{"formula": "RbInSe2", "sg": "R-3m", "xc": "PET-OMAD-S (machine-learned potential)", "volume [Å³ per atom]": 28.2, "observed": "RbInSe2 (C2/c): volume 32.77 Å³/atom (diffraction)"}
{"formula": "half-Heusler TaRuSb", "xc": "LDA", "volume [Å³ per atom]": 18.7}